Task: estimate the GFN1-xTB (tight binding) result for hexagonal diamond Sn (biaxial ε∥ = -2%, (11-20) plane) (remark: without LO-TO splitting).
Answer: ω_max(Γ) 228 1/cm
When unstrained Sn (β-Sn, I41/amd) is measured, the highest zone-centre phonon is 132.5 cm⁻¹ (Γ5 mode, neutron scattering).

Task: estimate the PBE0 result for KBiZrTiO6 [No. 8].
Answer: theoretical smallest direct gap 5.295 eV

Task: estimate the GGA-PBEsol result for Hf3Co3GeSi2 [No. 174].
Answer: density of states within about 0.2 eV of the Fermi energy 0.675 states/eV per atom, highest spin moment of any atom 0.008 Bohr magnetons and spin polarization around the Fermi energy 0.25 %

Task: estimate the BLYP+D3 result for CdZnCl4 [No. 12] (remark: without LO-TO splitting).
Answer: ω_max(Γ) 261 1/cm

Task: estimate the rev-vdW-DF2 result for InB7N8 [No. 38].
Answer: mean atomic volume 10.0 Å³ per atom

Q: What does HSE06@PBE give for Li2TaNbO6 [No. 148]?
A: The theoretical bandgap energy is 4.83 eV.

Task: estimate the MACE-MPA-0 (machine-learned potential) result for TiHfCN [Pm] (+1.6% uniaxial strain along [001], other dimensions held).
Answer: strain energy per atom 4.292 meV atom⁻¹ and stress along the uniaxial loading direction (positive for tension) 7.581 GPa

Task: estimate the MACE-MPA-0 (machine-learned potential) result for InSb3Se6 [No. 160] (remark: doubtful: it includes the strain energy of another functional's geometry).
Answer: heat of formation -0.31 eV atom⁻¹

Q: What does GGA-PBE give for InGaO3 [No. 148] (-0.8% uniaxial strain parallel to [1-100])?
A: The mean atomic volume is 11.5 Å³ per atom.
When unstrained InGaO3 (P63/mmc) is measured, the volume is 11.42 Å³/atom (diffraction).

Q: What does PET-OMat-S (machine-learned potential) give for PbGe [F-43m] (+1.5% biaxial strain in the (110) plane)?
A: The strain energy per atom is 3.620 meV atom⁻¹ and the direction-averaged in-plane stress σip (positive for tension) is 1.215 GPa.

Task: estimate the GGA-PBEsol result for In2GaAlO6 [No. 146] (biaxial ε∥ = +1.2%, (0001) plane).
Answer: strain energy per atom 3.634 meV atom⁻¹ and direction-averaged in-plane stress σip (positive for tension) 4.665 GPa

Q: What does PBE+D3(BJ) give for ScB2As3 [No. 187]?
A: The mean atomic volume is 16.3 Å³ per atom.

Task: estimate the GGA-PBE result for SnSiGe2O8 [No. 10] (+3.38% shear deformation between [001] and [010]).
Answer: lowest optical phonon frequency at Γ (imaginary shown as negative) 139.6 1/cm

Task: estimate the GGA-PBE result for a two-dimensional crystal of SbOBr.
Answer: VBM depth below vacuum 6.36 eV

Task: estimate the rVV10 result for InGaS2 [R3m] (remark: doubtful: it includes the strain energy of another functional's geometry).
Answer: heat of formation -0.65 eV atom⁻¹

Task: estimate the HSE06@PBE result for NaAgClBr [R3m] (-1.5% biaxial strain in the (0001) plane).
Answer: theoretical smallest direct gap 3.729 eV

Task: estimate the r²SCAN result for HfSe2 [No. 205] (remark: doubtful: it includes the strain energy of another functional's geometry).
Answer: energy relative to the 1T phase 311.5 meV atom⁻¹

Q: What does LDA give for TiMoS4 [P-6m2] (on the lattice of WMoS4) (remark: doubtful)?
A: The density of states within about 0.2 eV of the Fermi energy is 0.179 states/eV per atom.

Task: estimate the GGA-PBE result for WMo7N8 [No. 187] (biaxial ε∥ = -0.8%, (0001) plane).
Answer: density of states within about 0.4 eV of the Fermi energy 0.405 states/eV per atom, strain energy per atom 3.211 meV atom⁻¹ and direction-averaged in-plane stress σip (positive for tension) -5.929 GPa

Q: What does GFN1-xTB (tight binding) give for SnGe2 [P-6m2]?
A: The mean atomic volume is 26.9 Å³ per atom.

Task: estimate the LDA result for defect chalcopyrite CdAl2Te4 [I-4] (-3% biaxial strain in the (001) plane).
Answer: theoretical smallest direct gap 1.797 eV

Q: What does Stillinger-Weber (force field) give for Cd2Hg3Se3Te2 [No. 160]?
A: The C44 is 17.79 GPa, the VRH Poisson's ratio is 0.320, the longitudinal sound velocity vl (polycrystalline) is 3.184 km s⁻¹, the transverse sound velocity vt of the polycrystalline aggregate is 1.640 km s⁻¹ and the ΘD (elastic) is 175.4 K.

Task: estimate the LDA result for CdZnAsBr [No. 160].
Answer: mean atomic volume 27.3 Å³ per atom

Q: What does PBE+D3(BJ) give for ReSSe [P-6m2]?
A: The bulk elastic modulus is 39 GPa.